First-principles data

crystal & symmetry & case & theory & result & measured \\
\hline
Pb$_{2}$HfTiO$_{6}$ & #25 & - & PBE & cell length a 4.054 angstrom; b-axis length 8.012 angstrom; unit-cell edge length c 4.287 angstrom; calculated density 8.786 g cm⁻³; mean NN distance 2.054 angstrom; d$_{min}$(Pb–first shell) 2.504 angstrom & - \\
BaSrZrSnO$_{6}$ & #216 & - & PBEsol & cell length a 8.249 angstrom; calculated density 6.282 g cm⁻³; mean NN distance 2.229 angstrom; d$_{min}$(O–first shell) 2.055 angstrom; maximum first-shell O–neighbour separation r$_{max}$ 2.070 angstrom & - \\
Mg$_{2}$Zn$_{3}$SeTe$_{4}$ & #160 & - & PBE & cell length a 4.392 angstrom; unit-cell edge length c 54.14 angstrom; calculated density 4.595 g cm⁻³; mean NN distance 2.661 angstrom & - \\
CoCrGe$_{2}$ & #4 & - & PBE & cell length a 4.741 angstrom; b-axis length 4.640 angstrom; unit-cell edge length c 4.757 angstrom; calculated density 8.131 g cm⁻³; mean NN distance 2.393 angstrom; conventional unit cell angle β 90.53 ° & - \\
NiAgCu4Al2 & R3m & +1.6% uniaxial strain along [11-20] & PBEsol & cell length a 4.113 angstrom; unit-cell edge length c 20.33 angstrom; calculated density 7.837 g cm⁻³; mean NN distance 2.479 angstrom; d$_{min}$(Ni–first shell) 2.459 angstrom; maximum first-shell Ni–neighbour separation r$_{max}$ 2.971 angstrom & - \\
RuIrCo & #156 & - & PBEsol & cell length a 2.642 angstrom; unit-cell edge length c 6.326 angstrom; calculated density 15.29 g cm⁻³; mean NN distance 2.555 angstrom; d$_{min}$(Ru–first shell) 2.536 angstrom; maximum first-shell Ru–neighbour separation r$_{max}$ 2.681 angstrom & - \\
Ag2CuSn & Pmm2 & +1% biaxial strain in the (001) plane & PBE & cell length a 4.765 angstrom; b-axis length 6.047 angstrom; unit-cell edge length c 5.017 angstrom; calculated density 9.143 g cm⁻³; mean NN distance 2.871 angstrom; d$_{min}$(Cu–first shell) 2.883 angstrom & - \\
TiPtSi & #62 & (010) plane strained biaxially by +1% & PBEsol & cell length a 6.365 angstrom; b-axis length 3.743 angstrom; unit-cell edge length c 7.399 angstrom; calculated density 10.21 g cm⁻³; mean NN distance 2.474 angstrom; d$_{min}$(Si–first shell) 2.395 angstrom & TiPtSi (Pnma): a = 6.336, b = 3.802, c = 7.337 Å (powder XRD, on the paper's own axes) \\